Computed values

crystal  symmetry  method  remark  calculated band gap [eV]  experiment
bismuthyl fluoride  I4/m  DFT-HSE06  -  4.6  BiOF (P4/nmm): band gap 3.93 eV (powder, diffuse reflectance)
LaAgAu  P-62m  DFT-r2SCAN  -  0.0  -
V2Ru4GaAs  P4/mmm  DFT-r2SCAN  -  0.0  -
FrCeV$_{2}$O$_{7}$  R3m  DFT-r2SCAN  -  0.0  -
Cs$_{2}$SrMgBi$_{2}$  Pmc2$_{1}$  DFT-HSE06  -  0.7  -
Hf$_{2}$TcRu  Fm-3m  DFT-r2SCAN  -  0.0  -
CaHfN$_{2}$  R-3m  DFT-HSE06  -  1.4  -
KDy$_{2}$NiO$_{5}$  Pnma  r2SCAN+U  4f levels left out  0.7  -